Crystal	Symmetry	System	Theory	Remark	Result	experiment
orthorhombic N$_{2}$RuTa	Pmm2	-	HISS+SOC	-	volume per atom 11.1 Å³/atom	-
VRuIrGa	F-43m	at 1.5 GPa	HSE06 hybrid DFT	-	DOS near E$_{F}$ (about ±0.2 eV) 0.512 states/eV per atom; DOS spin polarization near E$_{F}$ 96.00 %; largest on-site spin moment 1.199 Bohr magnetons	-
cubic Nb$_{3}$O$_{8}$W	Pm$\bar{3}$m	-	HSE06 hybrid DFT	-	volume per atom 10.0 Å³/atom	-
trigonal MoO$_{8}$WZr	P3m1	-	PET-OMat-S+D3(BJ) (machine-learned potential)	-	highest Gamma-point phonon wavenumber of the calculated cell 992.4 cm^-1	-
CH2ClF	P21	at 4 GPa	HSE06+D3	without LO-TO splitting	maximum zone-center phonon frequency (no LO-TO splitting) 3259 cm^-1	-
ICl3	P-1	-	r2SCAN+D4	-	volume per atom 30.2 Å³/atom	volume = 29.24 Å³/atom (123 K, diffraction)
Rb2SnGeSbBi	Cm	-	DFT (PBEsol)	-	calculated density 5.244 g/cc; mean nearest-neighbour (NN) spacing 3.080 Å; lattice parameter a 27.84 Å; length of lattice vector b 4.357 Å; c-axis length 7.507 Å; ∠(a, c) of the conventional cell 105.4 degrees	-
tetragonal NbPtRu$_{2}$	P4/mmm	+1.12% shear, axes [100] and [001]	DFT (PBEsol)	-	lowest ω$_{opt}$(Γ) (< 0 if imaginary) 133.4 cm^-1	-